Computed values

Crystal  Space group  Case  Functional  Remark  Result  experimental value
Rb2Li2TeSe  Imma, orthorhombic  -1% uniaxial strain along [001]  DD-r2SCANH+SOC  -  computed smallest direct gap 3.969 eV  -
BaBeSiO4  Cm  -  SCAN  -  computed smallest direct gap 5.203 eV  -
ZnSc2SnN4  I-4, tetragonal  on the lattice of ZnAl2SnN4  DFT (PBEsol)  -  computed smallest direct gap 2.982 eV  -
MgBeZn2O4  I-42m, tetragonal  -  DD-PBE0  -  computed smallest direct gap 4.769 eV  -
Pb5S2Se2Te  R3m, rhombohedral  -1% uniaxial strain along [0001]  DFT (r2SCAN)  -  computed smallest direct gap 0.712 eV  -
Li3TaSSe3  R3m, rhombohedral  -  DD-PBE0  -  computed smallest direct gap 5.142 eV  -
Cs4RbCuO2Te  P4/mmm, tetragonal  on the lattice of Cs4RbCuO2Se  hybrid DFT (HSE06)  -  computed smallest direct gap 2.031 eV  -
CsPbCO3F  P-6m2  -  PBEsol+SOC  -  computed smallest direct gap 2.784 eV  -
LiTiRuBi  F-43m, cubic  on the lattice of LiTiRuSb  hybrid DFT (HSE06)  -  computed smallest direct gap 1.989 eV  -
Cd3SnS3Te  R3m  on the lattice of Cd3ZnS3Te  r2SCAN+rVV10  -  computed smallest direct gap 1.304 eV  -
orthorhombic LaTaO4  -  +3% biaxial strain in the (100) plane, other dimensions held  hybrid DFT (HSE06)  -  computed smallest direct gap 5.366 eV; energy relative to the unstrained cell 18.75 meV/atom; mean in-plane stress, positive in tension 6.702 GPa  -
GaAl3N4  C2/m, monoclinic  at 12 GPa  hybrid DFT (HSE06)  -  computed smallest direct gap 5.308 eV  Al0.75Ga0.25N (alloy, wurtzite, P63mc): band gap = 5.25 eV (film, 300 K, deep-UV photoluminescence)
Zr2Ni2AlSb  I-42d, tetragonal  -  DFT (LDA)  -  computed smallest direct gap 0.496 eV  -
Ga3Al4P7  R3m  -  DFT (LDA)  -  computed smallest direct gap 1.771 eV  -
Sr4BaS5  I4/mmm, tetragonal  -  DD-RSH-CAM  -  computed smallest direct gap 4.114 eV  -
MgCu2HfTe4  I-42m, tetragonal  -3% biaxial strain in the (001) plane, other dimensions held  vdW-DF3-opt2  -  computed smallest direct gap 0.753 eV  -
4H-SiC  P63mc  -1.5% biaxial strain in the (10-10) plane  DFT (r2SCAN)  -  computed smallest direct gap 3.751 eV  unstrained SiC (3C, F-43m): smallest direct gap = 6.0 eV (298 K)
Fr2AsIBr4  I4mm, tetragonal  -  hybrid DFT (HSE06)  -  computed smallest direct gap 3.450 eV; hole mass (harmonic mean over directions) 2.487 m_e; shear modulus (Hill average) 4.48 GPa; Young's modulus (Hill average) 11.34 GPa; elastic constant C11 13.58 GPa; elastic constant C12 4.55 GPa  -
Sc2InAlN4  P3m1, trigonal  at 8 GPa  DFT (PBEsol)  -  computed smallest direct gap 1.060 eV  -
Mg2CdHgS3Se  Pm  -  SCAN0  -  computed smallest direct gap 2.929 eV  -
Li7O2Cl3  I4/mmm, tetragonal  on the lattice of Li7O2Br3  hybrid DFT (HSE06)  -  computed smallest direct gap 6.329 eV  -
LuSbI6  C2, monoclinic  +2% biaxial strain in the (001) plane  HSE06+D3(BJ)  -  computed smallest direct gap 3.114 eV; energy relative to the unstrained cell 3.486 meV/atom; mean in-plane stress, positive in tension 0.686 GPa  -
BeCd2Zn2Te5  Imm2, orthorhombic  -  TPSS  -  computed smallest direct gap 1.352 eV  -
W2CrSe4Te2  P3m1, trigonal  -3.6% uniaxial strain along [0001], other dimensions held  hybrid DFT (HSE06)  not the ground state; doubtful  computed smallest direct gap 1.190 eV  -
Cs2CaI4  I4/mmm, tetragonal  -  DFT (PBEsol)  -  computed smallest direct gap 3.733 eV  -
InGa3P4  P3m1, trigonal  -1.2% biaxial strain in the (10-10) plane  hybrid DFT (HSE06)  -  computed smallest direct gap 1.572 eV; energy relative to the unstrained cell 3.511 meV/atom; mean in-plane stress, positive in tension -2.192 GPa  -
Cd3PbSe4  R3m, rhombohedral  -  hybrid DFT (HSE06)  -  computed smallest direct gap 1.867 eV  -
CdBe2S2Se  Imm2, orthorhombic  -  r2SCAN0  -  computed smallest direct gap 3.595 eV  -
Ga2Al2P3As  P3m1  on the lattice of Ga2Al2P3Sb  r2SCAN+SOC  -  computed smallest direct gap 1.274 eV  -
MgO  P3m1  +1.2% shear strain between [1-100] and [11-20]  DFT (PBEsol)  -  computed smallest direct gap 3.433 eV  unstrained MgO (Fm-3m): band gap = 7.8 eV
4H-Ge  P63/mmc  -  HSE12s  -  computed smallest direct gap 0.604 eV  -
AuC2N3  Cmcm  +2.4% biaxial strain in the (001) plane, other dimensions held  r2SCAN+D3(BJ)  -  computed smallest direct gap 2.774 eV  -